Simulation summary

crystal & space group & case & measured & theory & remark & V/N [Å^3/atom] \\
\hline
tetragonal WHfSe$_5$ & I4mm, No. 107 & - & - & PET-OMat-S (machine-learned potential) & - & 40.8 \\
rhombohedral SnAl$_2$BaO$_6$ & R32, No. 155 & - & - & rigid-ion Morse (force field) & - & 11.1 \\
orthorhombic ordered Hf$_{0.75}$Ti$_{0.25}$C & Cmmm, No. 65 & - & - & MACE-MPA-0 (machine-learned potential) & - & 12.1 \\
sc arsenic & - & - & As (R-3m): volume = 21.53 Å³/atom (diffraction) & r²SCAN & - & 19.8 \\
stishovite (SiO2) & P42/mnm & +1.5% uniaxial strain along [100] & unstrained SiO2 (P42/mnm): volume = 7.76 Å³/atom (diffraction) & GGA-PBEsol & - & 7.9 \\
monoclinic ordered Sn$_{0.75}$Si$_{0.25}$O$_2$ & C2/m, No. 12 & - & - & rigid-ion Morse (force field) & - & 11.0 \\
monoclinic Sn$_2$Ge$_5$Se$_7$ & C2/m, No. 12 & - & - & PET-OMAD-S (machine-learned potential) & - & 22.9 \\
NbWO5 & I4mm & at 4 GPa & - & r²SCAN & - & 17.8 \\
trigonal ordered In$_{0.25}$Ga$_{0.75}$Te & P3m1, No. 156 & - & - & PBE+D3(BJ) & - & 31.0 \\
cubic perovskite magnesium titanate & - & - & MgTiO3 (R-3): volume = 10.25 Å³/atom (diffraction) & rigid-ion Morse (force field) & - & 11.1 \\
rhombohedral ordered Ge$_{0.5}$Si$_{0.5}$O$_2$ & R$\bar{3}$m, No. 166 & - & - & MACE-MPA-0 (machine-learned potential) & - & 19.2 \\
orthorhombic NiCoIrNb & Pmmm, No. 47 & - & - & GGA-PBEsol & - & 12.8 \\
PbGeCSe & R3m & - & - & DFT-LDA & - & 18.8 \\
NdTe & Fm-3m & - & volume = 30.69 Å³/atom (diffraction) & MACE-MPA-0 (machine-learned potential) & - & 32.1 \\
tetragonal Al$_2$Ni & I4/mmm, No. 139 & - & - & EAM (force field) & - & 15.4 \\
trigonal Al$_2$GaCu$_2$ & P3m1, No. 156 & - & - & GGA-PBE & - & 15.3 \\
tetragonal NiFe$_2$Ru & P4/mmm, No. 123 & - & - & GGA-PBE & doubtful & 12.3 \\
D022 Ga$_3$Ta & - & +1% biaxial strain in the (001) plane & unstrained Ga3Ta (I4/mmm): volume = 16.05 Å³/atom (diffraction) & DFT-LDA & - & 15.2 \\
trigonal ordered Ga$_{0.5}$Al$_{0.5}$N & P3m1, No. 156 & +1.5% biaxial strain in the (0001) plane & - & GGA-PBEsol & - & 11.2 \\
CsPt2Se3 & R-3m & at 6 GPa & - & PET-MAD-S 1.6 (machine-learned potential) & - & 24.4 \\
WMoS2Se2 & P-6m2 & +1.5% biaxial strain in the (0001) plane & - & PET-OMAD-S+D3(BJ) (machine-learned potential) & - & 17.9 \\
rock-salt niobium carbide & - & -2.4% biaxial strain in the (001) plane & unstrained NbC (Fm-3m): volume = 11.16 Å³/atom (diffraction) & MEAM (force field) & - & 11.5 \\
cubic Sc$_3$BSn & Pm$\bar{3}$m, No. 221 & +2% uniaxial strain along [111] & unstrained Sc3BSn (Pm-3m): volume = 19.10 Å³/atom (diffraction) & PET-OMat-S (machine-learned potential) & - & 20.4 \\
rhombohedral NbZr$_6$N$_7$ & R$\bar{3}$m, No. 166 & -1% biaxial strain in the (0001) plane & - & GGA-PBEsol & - & 11.5 \\
A15 SnTa$_3$ & - & - & volume = 18.36 Å³/atom (diffraction) & MACE-MPA-0 (machine-learned potential) & - & 18.6 \\
rhombohedral ordered Mg$_{0.5}$Zn$_{0.5}$Sn$_{0.5}$Si$_{0.5}$O$_3$ & R3, No. 146 & - & - & GGA-PBE & - & 10.4 \\
zinc-blende FeN & F-43m & -1.2% biaxial strain in the (001) plane & unstrained FeN (F-43m): volume = 9.99 Å³/atom (diffraction) & PET-MAD-S 1.6 (machine-learned potential) & - & 9.1 \\
GeTiO4 & Pmn21 & - & - & DFT-LDA & - & 9.7 \\
tetragonal Ga$_3$Ag$_3$TaY & P$\bar{4}$m2, No. 115 & - & - & PET-OMAD-S (machine-learned potential) & - & 17.8 \\
monoclinic SnZrSe$_4$ & P2/m, No. 10 & -1.5% biaxial strain in the (100) plane & - & PBE+D3(BJ) & - & 24.8 \\
monoclinic Sn$_4$CuAg$_{11}$ & Pm, No. 6 & -3% biaxial strain in the (001) plane & - & SevenNet-0 (machine-learned potential) & - & 19.0 \\
hexagonal WS$_2$ (tungsten disulfide) & P6$_3$/mmc, No. 194 & -1% biaxial strain in the (0001) plane & unstrained WS2 (P63/mmc): volume = 17.68 Å³/atom (diffraction) & DFT-LDA & - & 16.9 \\